Simulation summary

Calculations on BaLiCuO2 in P-4m2 ((2+2) SL) with r2SCAN yield an average volume per atom of 16.2 A^3/atom.
With r2SCAN, we obtain for ordered Al0.5Ga0.5N in P3m1 ((3+3) SL) an average volume per atom of 10.9 A^3/atom.
With Stillinger-Weber (force field), we obtain for ZnCd5SeSTe4 in P3m1 ((1+1) SL) an average volume per atom of 30.3 A^3/atom.
With LAK, we obtain for Rb2Sn2AsBi in P3m1 an average volume per atom of 39.4 A^3/atom.
With PBEsol, we obtain for Hf3GeN in Cmcm an average volume per atom of 15.8 A^3/atom.
With PBEsol, we obtain for V4MoWMnFe in Pmm2 (1 + 1 superlattice) an average volume per atom of 12.8 A^3/atom.
Calculations on L12 TiPt3 with PBEsol yield an average volume per atom of 14.8 A^3/atom. Measurements on it find a volume of 14.80 Å³/atom (diffraction).
With SevenNet-l3i5 (machine-learned potential), we obtain for ErVS4 in I41/amd an average volume per atom of 24.1 A^3/atom.
With TPSS, we obtain for CsAlAsH in P3m1 an average volume per atom of 25.0 A^3/atom.
With rMS-RPBEl, we obtain for Cs2BiSbTe4 in Pm ((1+1) SL) an average volume per atom of 42.0 A^3/atom.
With PBEsol, we obtain for ordered Li2Si0.5Ge0.5Te3 in Pmm2 ((2+2) SL) an average volume per atom of 29.2 A^3/atom.
With HSE06, we obtain for Hf2ZrN in Cmmm an average volume per atom of 17.7 A^3/atom.